Simulation summary

Within GW (G0W0@r2SCAN), BeO (F-43m) is found to have a calculated smallest direct gap of 11.14 eV, a Z factor at the valence band edge of 0.83 and a Z(CBM) of 0.88. Measurements on BeO (wurtzite, P63mc) find a band gap of 10.6 eV.
NpHI6 (C2/m) was studied in HSE06, where its calculated smallest direct gap equals 0.59 eV.
K2Be(SeO4)2·2H2O (P21/c) was studied in HSE06, where its calculated smallest direct gap equals 6.01 eV and its calculated SOC-corrected band gap equals 6.01 eV.
Ho2O2(CN2) (P-3m1) was studied in HSE06 (remark: 4f levels left out), where its calculated smallest direct gap equals 5.21 eV.
PdSc2NpO8 (Cmmm) was studied in HSE06, where its calculated smallest direct gap equals 2.34 eV.
Within HSE06, RhRu2O6 (P321) is found to have a calculated smallest direct gap of 0.68 eV.
ZrAuGa (F-43m) was studied in r²SCAN, where its calculated smallest direct gap equals 0.88 eV and its calculated SOC-corrected band gap equals 0.66 eV.
La2YAuTe5 (Cmc21) was studied in r2SCAN+rVV10, where its calculated smallest direct gap equals 0.18 eV and its calculated SOC-corrected band gap equals 0.15 eV.
Within HSE06, CsTl3Br8 (P-3m1) is found to have a calculated smallest direct gap of 2.44 eV, a calculated SOC-corrected band gap of 2.24 eV and a calculated direct gap E_g,dir with spin-orbit coupling included of 2.28 eV.
Within HSE06, C8H18N2NiS2 (Pc) is found to have a calculated smallest direct gap of 3.56 eV and a calculated SOC-corrected band gap of 3.53 eV.
Within r2SCAN+U, Sr2MnNbO6 (C2/c) is found to have a calculated smallest direct gap of 1.24 eV.
In2SnS4 (Cmcm) was studied in HSE06, where its calculated smallest direct gap equals 1.39 eV, its calculated SOC-corrected band gap equals 0.66 eV and its calculated direct gap E_g,dir with spin-orbit coupling included equals 1.39 eV.
Within HSE06, orthorhombic Cr2Mo3O12 (Pbcn) is found to have a calculated smallest direct gap of 4.20 eV.
Within HSE06, Na3Tb3ZrS8 (R-3m) (remark: 4f levels left out) is found to have a calculated smallest direct gap of 2.73 eV.
Within HSE06, In2PaBr4Cl2 (C2/m) is found to have a calculated smallest direct gap of 2.97 eV.
Within HSE06, TlTiHF6 (P1) is found to have a calculated smallest direct gap of 5.02 eV, a calculated SOC-corrected band gap of 4.95 eV and a calculated direct gap E_g,dir with spin-orbit coupling included of 5.02 eV.